DFT (r2SCAN) predicts that AlTiNbO6(110) surface [P4_2nm] has a surface energy σ of 1.06 J/m^2.

r²SCAN+rVV10 predicts that SrBeF4 [P2_1/c] has a formation energy from the elements of -3.96 eV atom⁻¹.

hybrid DFT (HSE06) predicts that Cs2Sr3Br8 [C2/m] has a theoretical band gap of 5.67 eV.

DFT (r2SCAN) predicts that MnCoCuGe2 [Pmma] has a site magnetic moment (max.) of 3.23 Bohr magnetons, a saturation magnetization of 0.00 T, a magnitude of the spin polarisation P at the Fermi energy of 0.00 % and a FM stabilisation energy against the most favourable competing order of -53 meV per magnetic atom.

r²SCAN+rVV10 gives Ag3Hg2In3Te8 [P-4] a shear modulus G of 13 GPa and a modulus of elasticity of 37 GPa.

DFT (r2SCAN) gives MgPtO3 [R3c] a formation energy from the elements of -1.57 eV atom⁻¹.

DFT (r2SCAN) gives ScFe3B2 [P6/mmm] a bulk modulus B of 197 GPa.

DFT (r2SCAN) gives cubic quadruple perovskite PbMn7O12 a volume per atom of 10.2 Å^3/atom.

diffusion Monte Carlo on cohesion (with LDA's fixed nodes) predicts that Mg2Si2As3P [C2] has an E_coh (DMC) of 3.49 eV atom⁻¹.

DFT (r2SCAN) predicts that half-Heusler MnNiSb [F-43m] has a bulk modulus B of 111 GPa.

DFT (r2SCAN) gives TiSn4O10 [P-1] a crystal density of 6.43 g/cc, a signed distance to the hull of all other phases (positive above) of 21 meV atom⁻¹ and a cohesive energy of 5.21 eV atom⁻¹.

r²SCAN+rVV10 predicts that KInTe2 [I4/mcm] has a volume per atom of 33.9 Å^3/atom. Experimentally, it has a volume of 33.53 Å³/atom (diffraction).

DFT (r2SCAN) gives LaNiP [P63/mmc] a volume per atom of 19.2 Å^3/atom.

the RPA on formation and cohesion (on r²SCAN's orbitals) gives CaCu2S2 [P-3m1] a ΔEf^RPA of -1.12 eV atom⁻¹ and a cohesive energy E_coh from ACFDT-RPA of 3.83 eV atom⁻¹.

DFT (r2SCAN) gives V2Al [Fmmm] a crystal density of 5.14 g/cc, a cohesive energy of 4.50 eV atom⁻¹ and a D(EF) of 0.72 per eV per atom.

DFT (PBEsol) predicts that YCo2GaC [Cmcm] has a net magnetization of 0.00 Bohr magnetons per atom.